Calculated properties

Compound  Space group  System  Theory  Remark  Result  experiment
rhombohedral CuGe₂InO₆  R3, No. 146  -  RPA@r2SCAN  -  formation energy -1.48 eV/atom  -
monoclinic Ba₆SSe₃Te₂  C2/m, No. 12  -  MACE-MPA-0 (machine-learned potential)  -  bulk modulus 36 GPa  -
Ca2La4Sn2CN  I4/mmm  -  SCAN+rVV10  -  density of states within about 0.4 eV of the Fermi level 0.313 states/eV per atom  -
4H-Ge  -  -2.4% uniaxial strain along [11-20]  GFN1-xTB (tight binding)  -  volume 24.1 Å³/atom  unstrained Ge (Fd-3m): volume 22.64 Å³/atom (298 K, diffraction)
orthorhombic ordered Hg₀.₂₅Zn₀.₇₅Se₀.₂₅Te₀.₇₅  Amm2, No. 38  -  TASK  -  hole mass (harmonic mean over directions) 0.240 m_e  -
trigonal HfS₆Ti₂  P3̄1m, No. 162  -  HSE06+D3(BJ)  -  volume 19.0 Å³/atom  -
orthorhombic Al₂O₅Si  Cmcm, No. 63  -  PBEsol  -  static dielectric constant 11.2  Al2O5Si (sillimanite, Pnma): static permittivity 9.29
monoclinic ordered W₀.₅Mo₀.₅  C2/m, No. 12  -  PBEsol  -  density of states within about 0.2 eV of the Fermi level 0.525 states/eV per atom; Drude plasma energy (mean over directions) 7.823 eV; resistivity times mean free path, ρλ (mean over directions) 7.288 10⁻¹⁶ Ω m²  -
CdI2-type HfS₂  -  +1.5% shear strain between [1-100] and [11-20]  LDA (VWN)  -  calculated band gap 0.85 eV  unstrained HfS2 (CdI2-type layered hexagonal, P-3m1): band gap 2.01 eV (single crystal, 300 K, optical absorption)
cubic InRu₂Ti  Fm3̄m, No. 225  -  TM  -  volume 15.4 Å³/atom  -
SrCo3Al2  P6/mmm  -  PBEsol  -  magnetic moment 0.34 μB/atom  -
orthorhombic ordered Al₁.₅Ga₀.₅SbBi  Fmm2, No. 42  -3% uniaxial strain along [010], other dimensions held  CAM-B3LYP+SOC  -  calculated smallest direct gap 2.549 eV; energy relative to the unstrained cell 9.257 meV/atom; uniaxial stress, positive in tension -3.332 GPa  -
trigonal AsAu  P3̄m1, No. 164  on the lattice of PtAs  SCAN  -  density of states within about 0.2 eV of the Fermi level 0.355 states/eV per atom; mean Fermi velocity 8.751 10⁵ m/s  -
rhombohedral B₂H₆Ra  R3m, No. 160  -  PET-MAD-S 1.6 (machine-learned potential)  -  formation energy -0.38 eV/atom  -
tetragonal GaPW₂  P4mm, No. 99  -  HSE06  -  bulk modulus 186 GPa  -
trigonal GaIn₂PSb₂  P3m1, No. 156  -  HSE06  doubtful: it includes the strain energy of another functional's geometry  formation energy -0.23 eV/atom  -
triclinic STe  P1, No. 1  -2% biaxial strain in the (001) plane  PET-OMat-S+D3(BJ) (machine-learned potential)  -  volume 25.8 Å³/atom  -
triclinic BrCl₂I  P1̄, No. 2  -  rVV10  without LO-TO splitting  highest zone-center phonon 280 cm-1  -
NbMoS4  Pm  -  r2SCAN+D3(BJ)  -  density of states within about 0.4 eV of the Fermi level 0.483 states/eV per atom; highest zone-centre vibration of the computed cell 399.5 cm⁻¹  -
trigonal CsK₂Nb₂O₈Y  P3̄m1, No. 164  -  r2SCAN  doubtful: the cell and its end members may not have kept one structure  energy of mixing from K3YNb2O8 and Cs3YNb2O8 in the P-3m1 structure -13.08 meV/atom  -
tetragonal AgCuScY  P4mm, No. 99  -  PET-MAD-S 1.6 (machine-learned potential)  -  shear modulus (Hill average) 32.14 GPa; Young's modulus (Hill average) 83.99 GPa; elastic constant C11 107.0 GPa; elastic constant C12 53.23 GPa; elastic constant C13 54.69 GPa; elastic constant C33 113.0 GPa  -
orthorhombic Nb₅Si  Cmmm, No. 65  -  r2SCAN  -  formation energy -0.22 eV/atom  -
trigonal ordered Mg₀.₂₅Hg₀.₁₂₅Zn₀.₆₂₅Te  P3m1, No. 156  -  GW (G0W0 from PBEsol)  -  calculated band gap 1.37 eV  -
orthorhombic CaH₄Pt  Immm, No. 71  -  LDA  -  volume 9.9 Å³/atom  -
trigonal As₂La₃Sb  P3̄m1, No. 164  -  HSEsol  -  bulk modulus 68 GPa  -
rhombohedral CoCu₃Ni₂Sn₆  R3̄, No. 148  -  PBEsol  -  bulk modulus 113 GPa  -
trigonal Mg₂Pb₃Se₃Te₃Zn  P31m, No. 157  -  PET-MAD-S 1.6 (machine-learned potential)  -  shear modulus (Hill average) 16.15 GPa; Young's modulus (Hill average) 41.73 GPa; Poisson's ratio (Hill average) 0.292; longitudinal speed of sound in a polycrystal 3.023 km/s; transverse speed of sound in a polycrystal 1.639 km/s; elastic Debye temperature 173.0 K  -
trigonal GeMgO₆Te  P312, No. 149  -  PBEsol  -  shear modulus (Hill average) 71.02 GPa; Young's modulus (Hill average) 179.9 GPa; elastic constant C11 303.6 GPa; elastic constant C12 127.2 GPa; elastic constant C13 56.23 GPa  -
tetragonal IrMo₂Ni  I4/mmm, No. 139  -  optPBE-vdW  -  volume 14.3 Å³/atom  -
tetragonal ordered GaP₀.₄As₀.₆  I4̄m2, No. 119  -  r2SCAN  -  lattice constant a 3.946 Å; lattice constant c 27.89 Å; density 4.859 g/cm³; mean distance to the nearest neighbour 2.410 Å  -
Nb6IrAl  Pm-3  -  r2SCAN  -  calculated band gap 0.00 eV  -
Zn2ScGa3O8  R-3m  -  SevenNet-0 (machine-learned potential)  -  lowest optical phonon at the zone centre (negative if imaginary) 112.3 cm⁻¹  -